DFT results

[r²SCAN] zinc indium gallium oxide ZnInGaO₄ (No. 160), cobalt on the zinc site (Co(Zn)): Co–O nearest-neighbour bond length for charge +2 = 1.84 Å, Δr(Co) from the lattice site, q = +2 = 0.02 Å, Co–O nearest-neighbour bond length for charge +1 = 1.88 Å, Δr(Co) from the lattice site, q = +1 = 0.10 Å, Co–O nearest-neighbour bond length for charge 0 = 1.99 Å, Δr(Co) from the lattice site, q = 0 = 0.07 Å
[CCSD(T)//ωB97X-D3(BJ)] the gas-phase dissociative electron attachment e⁻ + GeF2(NH2) → GeF2⁻ + NH2 (remark: not checked against measurements): thermochemical threshold at 0 K = 0.64 eV
[rev-vdW-DF2] CF3COOH adsorbed on bare CoSi2(111), ending in a Si-Co-Si trilayer, coverage 0.91 per nm², intact (remark: distant slab atoms move, so it may depend on the cell's size; at best metastable, as a reacted form is lower in r2SCAN+rVV10): length of the shortest adsorbate-to-surface O-Si bond = 1.75 Å
[ωB97X-D3(BJ)] gaseous ZrI2, name: zirconium diiodide: distance from the zirconium centre to a ligand iodine atom = 2.679 Å, ∠I–Zr–I = 154 deg
[HSE06] beta-N₄Si₃, phosphorus on the nitrogen site (P(N)), ground-state configuration in each charge state (remark: its two charges lie on unlike sites or axes; not checked against measurements): Fermi level above E_V at which the stable charge state changes between +2 and 0, for a hydrostatic volume change of -1.5% = 1.585 eV, Fermi level above E_V at which the stable charge state changes between +2 and 0, for a hydrostatic volume change of +1.5% = 1.623 eV, CTL (+2/0) referenced to the valence band edge, -2% in-plane biaxial strain on (001) = 1.269 eV, CTL (+2/0) referenced to the valence band edge, +2% in-plane biaxial strain on (001) = 1.965 eV, defect level E(+2/0) − E_v in the most stable orientation, uniaxially stressed along [100] to -1% strain = 1.484 eV, defect level E(+2/0) − E_v in the most stable orientation, uniaxially stressed along [100] to +1% strain = 1.597 eV
[ωB97M-V//ωB97X-D3(BJ)] gas-phase dissociation Ir(OMe)2⁻ → Ir(OMe)⁻ + OCH3 (remark: not checked against measurements; a ground state's spin is unsure): dissociation energy at 0 K = 3.95 eV
[HSE06] interstitial C near SiO₂ on the (0001) and (000-1) faces of 4H-SiC, 6.8 Å into the 4H-SiC from interface 1, the Si face, (0001), of 4H-SiC against SiO2, bonded to 1 C + 2 Si at charge +2, bonded to 1 C + 3 Si at charge -2, Fermi level at the VBM of 4H-SiC, against graphite (remark: one site in one model; a lower state of another sort isn't counted; not checked against measurements): E^f (q = +2) = 3.94 eV
[r2SCAN+rVV10] wurtzite Zn₀.₆₇Mg₀.₃₃O(0001) thin-film capacitor with its top and bottom Ir(111) electrodes shorted together, 8 cation layers thick, ordered alloy with zigzag minority-cation chains, fcc Ir strained to match the film, abrupt interfaces, single domain, layers numbered from the interface the polarization points away from (remark: not checked against measurements): layer-resolved out-of-plane cation–anion polar shift (cation layer 1) = 0.58 Å, layer-resolved out-of-plane cation–anion polar shift (cation layer 2) = 0.62 Å, layer-resolved out-of-plane cation–anion polar shift (cation layer 3) = 0.62 Å, layer-resolved out-of-plane cation–anion polar shift (cation layer 4) = 0.63 Å, layer-resolved out-of-plane cation–anion polar shift (cation layer 5) = 0.62 Å, layer-resolved out-of-plane cation–anion polar shift (cation layer 6) = 0.62 Å
[PBE0-D3(BJ)//ωB97X-D3(BJ)] gas-phase dissociation Me2S → CH3SCH2 + H, parent molecule: dimethyl sulfide (remark: not checked against measurements): bond dissociation energy at 0 K = 3.80 eV
[ωB97M-V//ωB97X-D3(BJ)] the gas-phase dissociation GeH2(py)⁺ → GeH2⁺ (as loosely held pieces) + pyridine, py: pyridine (remark: not checked against measurements): dissociation energy at 0 K = 2.96 eV
[r²SCAN] B33 NiZr, lattice constants a < c < b (remark: the lattice has imaginary phonons at 295 K in one or more functionals): a-axis length = 3.267 Å, lattice constant b = 10.022 Å, unit-cell parameter c = 4.042 Å; vs experimental value: a = 3.262, b = 9.972, c = 4.103 Å (orthorhombic Cmcm, 300 K, powder XRD, on the paper's own axes)
[HSE06 ΔSCF] HfO2/SiO2 on Si(001) (model 2), Si atom (bonded to 2 O at 1.63 to 1.64 Å and 2 Si at 2.34 to 2.37 Å; 0.5 Å into the Si from the Si/SiO2 interface at the channel's lower face) in a stack (remark: atoms' shifts narrowly missed their lab check; one small model of the interface; the frozen core made Si's shifts 12% too large in test molecules): ΔE_B(Si 2p) referenced to the average line position inside the silicon = 1.71 eV
[RPBE//rev-vdW-DF2] step BCl* + H* → HCl* + B* on the (111) facet of Ir (remark: only an estimate, as no saddle converged; the top lies below the separated reactants or products): barrier height from the separately adsorbed reactants = 1.91 eV
[r2SCAN+rVV10] (11-20) 180° domain wall in wurtzite InN, inversion domain boundary running along the armchair direction (remark: this method missed its lab check; one structure has almost no gap): lattice expansion perpendicular to the wall plane = 7 pm
[LAK on r2SCAN geometries] amorphous indium gallium zinc oxide with an atomic ratio of In:Ga:Zn = 1:3:6, Ga atom (bonded to 4 O; 2.83 Å from the defect) at an O vacancy (charge +2; the missing O was bonded to 1 Ga and 3 Zn; nearest metals Zn at 2.0 Å, Zn at 2.5 Å, Zn at 2.7 Å, Ga at 2.8 Å and Ga at 3.1 Å) (remark: such values missed their lab check; a learned potential made the glass; includes a lasting rearrangement of the glass): ⁷¹Ga QCC (C_Q) = 22.1 MHz
[PBEsol ΔSCF on r2SCAN+rVV10 geometries] bare RuAl(110), surface Ru atom (bonded to 2 H, 6 Al and 4 Ru; 0.1 Å above the adsorbate-free surface's top heavy atom; one of 3 alike) beside reacted trisilylamine (split into H4NSi3 (on Al and Ru) and 5 × H (on Ru)), coverage 1.00 per nm² (remark: its lab check passed, but had no case like this; its calibration, in a metal, may not carry over; other products may be lower): binding energy of the Ru 3d5/2 photoemission line (zero at the Fermi level, calibrated using one measured line) = 278.72 eV